Calculated properties

crystal & symmetry & case & theory & result & experimental value \\
\hline
CrB-type CuZr & - & (100) biaxial strain, ε = +3% & r2SCAN & length of lattice vector a 3.132 Å; lattice parameter b 10.77 Å; c-axis lattice parameter 4.237 Å; ρ 7.190 g/cc; average nearest-neighbour interatomic distance 2.685 Å; d_min(Cu–first shell) 2.593 Å & unstrained CuZr (amorphous, metallic glass): density = 7.33 g/cm³ \\
tungsten carbide W2C & Pbcn & (001) biaxial strain, ε = -2.4% & PBE & length of lattice vector a 4.636 Å; lattice parameter b 5.956 Å; c-axis lattice parameter 5.342 Å; ρ 17.10 g/cc; average nearest-neighbour interatomic distance 2.089 Å; d_min(C–first shell) 2.089 Å & W2C (Pbcn): a = 4.719, b = 6.017, c = 5.181 Å (single crystal, single-crystal X-ray diffraction, on the paper's own axes); unstrained W2C (β): density = 17.34 g/cm³ (X-ray density) \\
lead tin cadmium selenide PbSnCdSe3 & I4mm & under 4 GPa pressure & PBEsol & length of lattice vector a 4.117 Å; c-axis lattice parameter 17.23 Å; ρ 7.679 g/cc; average nearest-neighbour interatomic distance 2.774 Å; d_min(Cd–first shell) 2.724 Å; longest Cd bond length in the first coordination shell 2.912 Å & - \\
ordered Cs0.5K0.5Fe2As2 & Cmmm & -2.25% axial strain in the [100] direction & PBE & length of lattice vector a 5.191 Å; lattice parameter b 15.22 Å; c-axis lattice parameter 5.315 Å; ρ 5.498 g/cc; average nearest-neighbour interatomic distance 2.578 Å; d_min(Fe–first shell) 2.342 Å & - \\
m-Li2ZrO3 & - & (001) biaxial strain, ε = +1% & PBE & length of lattice vector a 5.509 Å; lattice parameter b 9.166 Å; c-axis lattice parameter 5.454 Å; ρ 4.020 g/cc; average nearest-neighbour interatomic distance 2.086 Å; d_min(Li–first shell) 2.058 Å & Li2ZrO3 (C2/c): a = 5.427, b = 9.031, c = 5.423 Å (powder X-ray diffraction, on the paper's own axes); unstrained Li2ZrO3 (C2/c): density = 4.15 g/cm³ \\
SiZrO4 & I-4m2 & (001) biaxial strain, ε = -2.4% & PBE & length of lattice vector a 3.663 Å; c-axis lattice parameter 10.19 Å; ρ 4.453 g/cc; average nearest-neighbour interatomic distance 1.836 Å; d_min(O–first shell) 1.769 Å; longest O bond length in the first coordination shell 1.858 Å & unstrained SiZrO4 (zircon, I41/amd): density = 4.68 g/cm³ (298 K, approximate) \\
Zr2InS3 & P-3m1 & at 0.5 GPa & PBE & length of lattice vector a 3.667 Å; c-axis lattice parameter 11.24 Å; ρ 4.989 g/cc; average nearest-neighbour interatomic distance 2.716 Å; d_min(In–first shell) 3.391 Å; longest In bond length in the first coordination shell 3.667 Å & - \\
ordered In0.8Ga0.2P0.4As0.6 & Imm2 & (100) biaxial strain, ε = +2% & PBE & length of lattice vector a 4.200 Å; lattice parameter b 4.335 Å; c-axis lattice parameter 30.67 Å; ρ 4.852 g/cc; average nearest-neighbour interatomic distance 2.602 Å; d_min(In–first shell) 2.601 Å & - \\